Compound & Symmetry & System & Functional & Theoretical band gap [eV] & experiment \\
\hline
tetragonal C$_8$H$_{32}$N$_4$O$_{16}$P$_4$ & I-4 & - & DD-r2SCANH & 10.12 & - \\
tetragonal SrCuO$_2$ & - & at a pressure of 2 GPa & hybrid DFT (HSE06) & 0.00 & SrCuO2 (Cmcm): optical gap 1.42 eV (roughly, for light polarised along the Cu–O chains, at 300 K, by optical absorption and photoreflectance, on a single crystal) \\
tetragonal Hf$_2$Ir$_2$Zn & P4/mbm & - & MS0 & 0.00 & - \\
triclinic ZrTeFI & P1 & - & GW (G0W0@PBE) & 1.58 & - \\